Computed values

Ca2Ag (I4/mmm) | HSE06 | calculated band gap 0.00 eV
Sr2MgAu4Ge3 (P-4m2, No. 115), neutral O interstitial (O_i), 30-site supercell | r2SCAN | density of states within about 0.4 eV of the Fermi level 0.354 states/eV per atom
LaCoRhPt3 (Imma) | LDA (remark: not the ground state; doubtful: it includes the strain energy of another functional's geometry) | formation energy -0.48 eV per atom
magnesium sesquicarbide (Mg2C3) (C2/m, No. 12), (100) surface, d_slab = 9.3 Å | HSE06 | electron affinity 2.86 eV
CuAuAl2Se4 (I-4, No. 82) | r2SCAN | electron effective mass 0.13 electron masses
Ca2AgO6At (R3, No. 146), neutral antisite At on the Ag sublattice (At_Ag), 40-site supercell | MN15-L | calculated widest gap near the Fermi level 0.708 eV | calculated gap between filled and empty levels 0.000 eV
ordered TaW1.5Mo1.5 (Pmm2, No. 25), neutral antisite W on the Ta sublattice (W_Ta) (next to 4 Mo, 4 Ta and 6 W), 32-site supercell | PBEsol | density of states within about 0.4 eV of the Fermi level 0.458 states/eV per atom
Eu2CN2Cl2(100) (C2/m, No. 12), d_slab = 4.7 Å | PBEsol | electron affinity 1.90 eV
TiRu5Al4(110) (P4/mmm, No. 123), d_slab = 6.4 Å | r2SCAN | mean distance to the nearest neighbour 2.555 Å | distance between the film's outermost nuclei 4.234 Å | shortest distance between two atoms 2.542 Å
sphalerite zinc telluride, vanadium at the Zn position, 25% V doping | PBEsol | net spin moment of the cell 3 μB | largest spin moment on one atom 2.490 μB
Ni3Te2Se4(110) (C2/m, No. 12), d_slab = 10.8 Å | r2SCAN | density of states within about 0.2 eV of the Fermi level 0.646 states/eV per atom
CoAsO4 (C2/m) | rVV10 | formation energy -1.19 eV per atom
NbAu2 (P6/mmm, No. 191), Sn at the Nb position (Sn_Nb), on 1 of 9 sublattice sites | PET-MAD-S 1.6 (machine-learned potential) | substitution energy 0.82 eV
BiAs3S6 (P21/m, No. 11), sheet, 2-layer-thick film | HSE06+D3 | calculated band gap 1.37 eV
Y5Co2Si (Fmmm, No. 69), La at the Y position (La_Y) (5-fold site), on 1 of 20 sublattice sites | PBEsol | substitution energy 0.16 eV
Zr5ZnSn3 (P63/mcm) | r2SCAN | density of states within about 0.4 eV of the Fermi level 0.684 states/eV per atom
HfTi2C2N(110) (I4mm, No. 107), d_slab = 6.6 Å | r²SCAN+SOC | work function 3.49 eV
La7Bi3N2 (I4/mmm, No. 139), Fe at the Bi position (Fe_Bi) (9-fold site), on 1 of 6 sublattice sites | PBEsol | substitution energy 3.57 eV
Rh3Sn (Pm-3m, No. 221), Sb at the Sn position (Sb_Sn), on 1 of 8 sublattice sites | HSE06 | substitution energy -0.13 eV
PtAu3(11-20) (P-6m2, No. 187), d_slab = 8.4 Å | r2SCAN | work function 5.04 eV
rubidium lithium molybdate (RbLiMoO4) (Cc, No. 9), Zn at the Li position (Zn_Li), on 1 of 4 sublattice sites | HSE06 | substitution energy 3.15 eV
Ta2PdS6 (C2/m, No. 12) | rVV10 | volume 20.0 Å³ per atom; vs experiment: volume = 19.25 Å³/atom (diffraction)
Sr2Rh4Ga3Sn (P-4m2, No. 115), neutral antisite Sn on the Ga sublattice (Sn_Ga) (5-fold site), 30-site supercell | HSE06 | density of states within about 0.4 eV of the Fermi level 0.364 states/eV per atom
Pt5Al (C2/m), (100) surface, 22.9 Å film | r2SCAN | mean distance to the nearest neighbour 2.653 Å | distance between the film's outermost nuclei 20.78 Å | shortest distance between two atoms 2.588 Å